First-principles data

rVV10 run on PbBeS2 (P-6m2) finished: average volume per atom = 25.3 Å3/atom
MACE-MPA-0+D3(BJ) (machine-learned potential) run on ordered Hf0.5Zr0.5Cl4 (P2, No. 3), at 2 GPa finished: average volume per atom = 25.4 Å3/atom
DFT (PBEsol) run on Pb4GeSeTe4 (R3m, No. 160), -1.6% biaxial strain in the (0001) plane finished: average volume per atom = 30.4 Å3/atom
DFT (PBEsol) run on ordered HfNbSi1.5Ge0.5 (Pm, No. 6) finished: average volume per atom = 16.1 Å3/atom
DFT (PBEsol) run on PtCoO2 delafossite, at 3 GPa finished: average volume per atom = 10.0 Å3/atom
DFT (PBEsol) run on Cs2AgPBr6 (P4/mmm, No. 123) finished: average volume per atom = 30.4 Å3/atom
DFT (PBEsol) run on SrNi2Ge2 (I4/mmm) finished: average volume per atom = 17.3 Å3/atom
MACE-MPA-0 (machine-learned potential) run on LaLuY2O6 (P3m1, No. 156) finished: average volume per atom = 14.2 Å3/atom
PET-MAD-S 1.6 (machine-learned potential) run on GaAlSb2 (R3m) finished: average volume per atom = 29.2 Å3/atom
DFT (LDA) run on SnPb3S4 (Cmmm, No. 65), at 2 GPa finished: average volume per atom = 24.2 Å3/atom
DFT (PBEsol) run on CoFe (Cmmm, No. 65), +1.5% uniaxial strain along [001] finished: average volume per atom = 11.1 Å3/atom [expt.: unstrained CoFe (Pm-3m): volume 11.66 Å³/atom (diffraction)]
rigid-ion Morse (force field) run on tetragonal rutile tin dioxide, +1.5% biaxial strain in the (001) plane finished: average volume per atom = 12.2 Å3/atom [expt.: unstrained SnO2 (P42/mnm): volume 11.97 Å³/atom (diffraction)]
DFT (PBE) run on zinc blende Sn0.5Ge0.5, at 6 GPa finished: average volume per atom = 27.1 Å3/atom
DFT (PBE) run on ordered Sn0.5Ge0.3Si0.2 (Cm, No. 8) finished: average volume per atom = 29.1 Å3/atom
MACE-MPA-0 (machine-learned potential) run on CrTiCN (Cm), +2.4% biaxial strain in the (001) plane finished: average volume per atom = 9.0 Å3/atom
DFT (PBE) run on ordered GeHf0.5Zr0.5O3 (I4mm, No. 107), at 6 GPa finished: average volume per atom = 13.4 Å3/atom